Calculated properties

We ran mBJ on Li₅HF₄ [R3̄m, No. 166] ((0001) biaxial strain, ε∥ = +4.5%, ε⊥ = 0) and found that its mh* (harmonic average over directions) is 3.106 m0.
When YLuFe2CGe2 [Cm] is calculated with PET-OMat-S (machine-learned potential) (remark: without LO-TO splitting), the ω_max(Γ) is 890 1/cm.
We ran PBEsol on AlGa₃As₃Sb [R3m, No. 160] (biaxial ε∥ = +2.4%, (0001) plane) and found that its energy difference ΔE with respect to the unstrained lattice is 11.52 meV atom⁻¹ and its mean in-plane stress σ∥ (positive = tensile) is 3.114 GPa.
When intermetallic HgSnBi₂ [I4̄2d, No. 122] is calculated with PBEsol, the computed bandgap is 0.0 eV.
We ran EAM (force field) on intermetallic CoAu₄Cu₅ [P3m1, No. 156] and found that its cell volume per atom is 14 A^3/atom.
We ran HSE06 on francium cesium sodium antimonide (FrCsNaSb) [P3̄m1, No. 164] and found that its second-order elastic constant C33 is 8.39 GPa, its second-order elastic constant C44 is 7.48 GPa, its isotropic Poisson ratio (VRH) is 0.241, its polycrystalline longitudinal sound velocity is 2.008 km s⁻¹, its transverse elastic wave velocity in the polycrystal is 1.174 km s⁻¹ and its Debye temperature from elastic constants is 106.7 K.
When auricupride (Cu₃Au) is calculated with OFR2, the E_f is 0.0 eV/atom. When Cu3Au (Pm-3m) is measured, the formation enthalpy is -29 kJ/mol (320 K).
When Mn3CoPtNi [P4mm] is calculated with r²SCAN, the DOS within ~0.2 eV of EF is 0.236 states/eV per atom, the spin polarization near the Fermi level is 39.65 % and the largest single-site spin moment (m_max) is 3.863 μ_B.
When TiScGeN [P3̄m1, No. 164] is calculated with SCAN+rVV10, the cell volume per atom is 14 A^3/atom.
We ran HSE06 on intermetallic HfV₃ [P4/nmm, No. 129] and found that its DOS within ~0.2 eV of EF is 0.968 states/eV per atom.
When intermetallic BaMg₂LaNi [P4/mmm, No. 123] is calculated with BEEF-vdW, the cell volume per atom is 30 A^3/atom.
We ran r²SCAN on titanium niobium silicide (TiNbSi₄) [F222, No. 22] (ε_[010] = -1.2%, uniaxial) and found that its longest Nb bond length in the first coordination shell is 2.788 Å and its average transverse strain is 0.102 %.